Calculated properties

Task: estimate the r²SCAN+rVV10 result for Cu2Sb-type manganese aluminum germanide (-1% axial strain in the [001] direction).
Answer: calculated energy band gap 0.00 eV
In experiments on unstrained MnAlGe (P4/nmm), the band gap is 0 eV (metallic, no gap).

Task: estimate the DD-r²SCANH result for LaBiO2Se [P21/m] (-3% uniaxial strain along [001]).
Answer: calculated energy band gap 3.51 eV

Task: estimate the DFT (PBEsol) result for Cl6STl2 [Immm, no. 71].
Answer: calculated energy band gap 1.94 eV

Task: estimate the HSE06 hybrid DFT result for yavapaiite-type GeO8P2Sr [C2/m, no. 12].
Answer: calculated energy band gap 6.48 eV

Q: What does HSE06 hybrid DFT give for 4H-zinc sulfide [P63mc, no. 186] (at p = 7.5 GPa)?
A: The calculated energy band gap is 3.74 eV.
Experiment gives ZnS (4H, P63mc) at ambient pressure a band gap of 3.85 eV.

Q: What does r²SCAN+SOC give for PtSTe3Ti [P3m1, no. 156]?
A: The calculated energy band gap is 0.00 eV.

Task: estimate the HSE06 hybrid DFT result for brownmillerite barium indate.
Answer: calculated energy band gap 2.19 eV
Measurements on it find an optical gap of 2.94 eV (at an unstated temperature, by diffuse reflectance spectroscopy, on a polycrystal).

Q: What does DFT (PBEsol) give for Hf4PdPt [P4/mmm, no. 123] (+1.2% axial strain in the [001] direction)?
A: The calculated energy band gap is 0.00 eV.

Q: What does r²SCAN+rVV10 give for CaPtN [P42/mmc]?
A: The calculated energy band gap is 0.00 eV.

Q: What does HSE06 hybrid DFT give for Nb2AuC [R3m]?
A: The calculated energy band gap is 0.00 eV.

Q: What does HSE06 hybrid DFT give for Y3CuZn2Al3 [P-62m]?
A: The calculated energy band gap is 0.00 eV.

Task: estimate the r2SCAN meta-GGA result for AuLa2Sb [P4/mmm, no. 123].
Answer: calculated energy band gap 0.00 eV